We ran MS-PBEl on CaAs (Fm-3m) and found that its volume is 28.0 Å³ per atom. Experiment gives CaAs (P-62m) a volume of 26.39 Å³/atom (diffraction).
We ran PBEsol on Cs₄TlAs₃ (Pmm2, #25) and found that its volume is 40.0 Å³ per atom.
When Li2AgF3 (P-3m1) is calculated with HSE06, the calculated band gap is 3.90 eV.
We ran evGW0@PBEsol on ZrPt2Se6 (C2/m) (+2.4% biaxial strain in the (001) plane, other dimensions held) and found that its calculated smallest direct gap is 1.384 eV.